When Ru2Hf2SiGe3 (Amm2, #38) (same cell size and shape as Hf2Ni2SiGe3) is calculated with HSE, the D(E) averaged from about 0.2 eV below to about 0.2 eV above E_F is 0.403 states/eV per atom.
When Al2GaPdIr2Hf3 (Amm2, #38) is calculated with LAK, the D(E) averaged from about 0.2 eV below to about 0.2 eV above E_F is 0.194 states/eV per atom.
When Sn2Te2Se (Cmc21, #36) (uniaxially strained by -2.25% along [100], zero transverse strain) is calculated with GGA-PBEsol, the D(E) averaged from about 0.2 eV below to about 0.2 eV above E_F is 0.471 states/eV per atom, the E_strain is 2.778 meV atom⁻¹ and the uniaxial stress (+ tensile, − compressive) is -1.440 GPa.
When stannite SnMnCu2S4 (I-42m, #121) (under uniaxial strain of +1% in the [001] direction) is calculated with GGA-PBEsol, the D(E) averaged from about 0.2 eV below to about 0.2 eV above E_F is 0.153 states/eV per atom, the spin polarization P close to the Fermi level is 27.03 %, the maximum local spin moment is 3.994 μB, the E_strain is 0.239 meV atom⁻¹ and the uniaxial stress (+ tensile, − compressive) is 0.453 GPa. When SnMnCu2S4 (I-42m) is measured, the ordered moment is 4.28 μB (for Mn, at 2 K, by neutron diffraction, on a single crystal).
When RhIrTa6 (Pm-3, #200) is calculated with MGGAC, the D(E) averaged from about 0.2 eV below to about 0.2 eV above E_F is 0.365 states/eV per atom.
We ran r²SCAN on Pd5Cu3 (P4/mmm) (+2.25% shear strain between [100] and [001]) and found that its D(E) averaged from about 0.2 eV below to about 0.2 eV above E_F is 0.947 states/eV per atom, its E_strain is 1.978 meV atom⁻¹ and its τ is 2.041 GPa.
When Ga2CdAu2La (P-3m1, #164) is calculated with GGA-PBEsol, the D(E) averaged from about 0.2 eV below to about 0.2 eV above E_F is 0.510 states/eV per atom.
We ran WC on MoCu3Al6 (P3m1) and found that its D(E) averaged from about 0.2 eV below to about 0.2 eV above E_F is 0.362 states/eV per atom.
When Ti3Pt2Si4 (P3m1, #156) is calculated with mBEEF, the D(E) averaged from about 0.2 eV below to about 0.2 eV above E_F is 0.815 states/eV per atom.
When BaSbO3 (Pm-3m, #221) (at a pressure of 2 GPa) is calculated with DFT-LDA, the D(E) averaged from about 0.2 eV below to about 0.2 eV above E_F is 0.142 states/eV per atom, the polycrystalline shear modulus in the Voigt-Reuss-Hill approximation is 81.40 GPa, the Young's modulus (Voigt–Reuss–Hill average) is 206.4 GPa, the single-crystal elastic constant C11 is 285.8 GPa, the single-crystal elastic constant C12 is 79.52 GPa and the single-crystal elastic constant C44 is 69.45 GPa.
When PdPt2CoSc4 (R-3m, #166) is calculated with GGA-PBEsol, the D(E) averaged from about 0.2 eV below to about 0.2 eV above E_F is 0.620 states/eV per atom.
When Zr2TaS5Te (Cm) (-1% biaxial strain in the (001) plane) is calculated with HSE06+D3(BJ) (remark: doubtful), the D(E) averaged from about 0.2 eV below to about 0.2 eV above E_F is 0.321 states/eV per atom.